Computed values

Task: estimate the MEAM (force field) result for Pd₃Ni₅ (space group I4/mmm) (ε_biax = -0.5% in the (001) plane).
Answer: volume 12.6 Å^3/atom

Q: What does GFN1-xTB (tight binding) give for Ti₃HfO₈ (space group C222) (ε_biax = -3% in the (001) plane)?
A: The volume is 10.4 Å^3/atom.

Q: What does PBE give for MnNaF₄ (space group P2₁/c)?
A: The volume is 13.6 Å^3/atom.
Measurements on it find a volume of 12.81 Å³/atom (diffraction).

Q: What does optB88-vdW give for Mo₃TaS₅Se₃ (space group Pm)?
A: The volume is 20.0 Å^3/atom.

Q: What does PBEsol give for Nb₃HfSe₅O₃ (space group Pmm2)?
A: The volume is 19.4 Å^3/atom.

Q: What does PBEsol give for BiNbLi₂O₆ (space group R-3)?
A: The volume is 11.2 Å^3/atom.

Task: estimate the PET-OMat-S (machine-learned potential) result for anhydrous sodium sulfate (space group Cmcm).
Answer: volume 13.0 Å^3/atom
As measured, it has a volume of 12.57 Å³/atom (diffraction).

Q: What does SevenNet-l3i5 (machine-learned potential) give for In₂AgKSe₄ (space group I-4) (external pressure of 2 GPa)?
A: The volume is 28.3 Å^3/atom.

Task: estimate the r2SCAN result for InRuLa₂O₆ (space group I4/m).
Answer: volume 13.2 Å^3/atom

Q: What does PET-OMat-S (machine-learned potential) give for NbTiHfN₃ (space group P-3m1) (P-3m1 ordering, 33% unlike pairs)?
A: The volume is 10.8 Å^3/atom.

Task: estimate the PBEsol result for silicon dioxide (space group Cc).
Answer: volume 15.5 Å^3/atom
Measurements on SiO2 (Cc) find a volume of 14.74 Å³/atom (diffraction).

Q: What does PBEsol give for In3Ga3N4As2 (space group Cm) (+1% biaxial strain in the (001) plane)?
A: The volume is 16.9 Å^3/atom.